DFT results

At the PET-OMAD-S+D3(BJ) (machine-learned potential) level, chalcopyrite AgGaTe2 shows a volume of 28.9 Å^3/atom. In the lab, AgGaTe2 (I-42d) shows a volume of 29.51 Å³/atom (diffraction). At the PBEsol level, Cu2CdSiSSe3 (space group Cm) (under uniaxial strain of -1.6% in the [100] direction) shows a lowest ω_opt(Γ) (< 0 if imaginary) of 46.32 1/cm. According to r2SCAN, CsCa2InCl6 (space group R3) has a m_h* (harmonic average over directions) of 3.206 m_0. According to LDA, TiPd5 (space group Cmmm) has a DOS within ~0.2 eV of E_F of 0.575 states/eV per atom. According to r2SCAN, Zr6Ta3Ir2Rh (space group Cmmm) ((100)-plane biaxial strain: +1.5%) has a volume of 19.3 Å^3/atom. At the PET-OMat-S (machine-learned potential) level, MgCdGe2As4 (space group I-4) shows a ΔE_f of -0.17 eV/atom. According to PBEsol, NbWO4 (space group P-421m) has a volume of 11.4 Å^3/atom. According to r2SCAN+SOC, In2Al2PSb3 (space group Pmm2) (with the lattice vectors of In2Al2AsSb3) has a computed E_g (direct) of 0.534 eV. At the PET-OMat-S (machine-learned potential) level, TiHf2 (space group Cmmm) shows a volume of 20.6 Å^3/atom. According to BEEF-vdW, stannite Cu2ZnGeTe4 has a volume of 28.9 Å^3/atom. At the PBEsol level, VPtGa (space group F-43m) (remark: doubtful: the gap is so narrow that the bands may be inverted) shows a m_h* (harmonic average over directions) of 0.342 m_0. According to PET-MAD-S 1.6 (machine-learned potential), Co3Si (space group P63/mmc) has a volume of 10.1 Å^3/atom. At the SevenNet-l3i5 (machine-learned potential) level, CuSnSb (space group P3m1) (remark: doubtful: it relaxed to a cell whose proportions differ from the given one's by over 8%) shows a volume of 25.0 Å^3/atom. At the PBEsol level, In5As4Sb (space group I-4m2) (+0.8% uniaxial strain along [001]) shows a total energy per atom referenced to zero strain of 0.263 meV atom⁻¹ and a uniaxial tensile stress (negative in compression) of 0.361 GPa. According to r2SCAN, WC-type NbN (space group P-6m2) (-2% biaxial strain in the (10-10) plane) has a computed energy band gap of 0.00 eV. Experiment gives unstrained NbN (Fm-3m) a band gap of 0 eV (a metal, no gap). At the HSE06 level, Fe3GaAl2 (space group P4/mmm) (-1.2% biaxial strain in the (001) plane) shows a volume of 12.6 Å^3/atom. According to r2SCAN, Lu3AgO6 (space group P2/m) has a first-shell ⟨d⟩ at the Lu site of 2.288 Å. At the r2SCAN+D3(BJ)-ATM level, RbCdInI6 (space group P312) shows a volume of 44.4 Å^3/atom. At the LDA level, ZnTi2Mo (space group P4/mmm) shows a DOS within ~0.2 eV of E_F of 0.932 states/eV per atom and a Fermi-surface average of v_F of 3.332 10⁵ m/s. According to r2SCAN, CaMg2PdPt (space group Cmcm) has a density ρ of 6.289 g/cc, a mean nearest-neighbor separation of 2.752 Å, an a-axis length of 5.895 Å, a lattice constant b of 11.86 Å, a c-axis lattice parameter of 5.895 Å and an average distance from Pt to its 5 nearest neighbors of 2.651 Å. At the PET-MAD-S 1.6 (machine-learned potential) level, Mg2CdZn2Te5 (space group I-4m2) shows a bulk elastic modulus of 40 GPa. According to r2SCAN, Ga7P4As3 (space group R3m) has an ε(0) of 12.2. At the r2SCAN level, ordered Hf1.5Ti0.5Rh (space group P4/mmm) shows a computed energy band gap of 0.00 eV. At the MACE-MPA-0+D3(BJ) (machine-learned potential) level, Cd2SiGeN4 (space group I-4) shows a ΔE_f of -0.41 eV/atom. At the AM05+SOC level, Mn3PdC (space group Pm-3m) (remark: not the ground state) shows a net magnetization of 1.79 μB/atom. At the r2SCAN level, Zr2Co2Au (space group Immm) shows a lowest ω_opt(Γ) (< 0 if imaginary) of 92.71 1/cm. At the SevenNet-l3i5+D3(BJ) (machine-learned potential) level, BaSr3Ca2O6 (space group C2/m) shows a volume of 16.8 Å^3/atom. At the HISS level, RuAg4 (space group R-3m) shows a net magnetization of 0.43 μB/atom. At the PET-OMAD-S (machine-learned potential) level, HgScAu2Si2 (space group P-6m2) shows a ΔE_f of -0.39 eV/atom. According to r2SCAN+D3(BJ)-ATM, Zn2GeO4 (space group I-42m) (remark: without LO-TO splitting) has a top zone-centre optical mode of 760 1/cm. When Zn2GeO4 (R-3) is measured, the highest zone-centre phonon is 802 cm⁻¹ (micro-Raman). At the LDA level, V3Mo3Au2 (space group R32) shows a spin polarisation near the Fermi level of -1.56 % and a maximum local spin moment of 0.445 μ_B. According to r2SCAN+rVV10+SOC, Ca4As2ClBr (space group P2/m) has a volume of 27.0 Å^3/atom.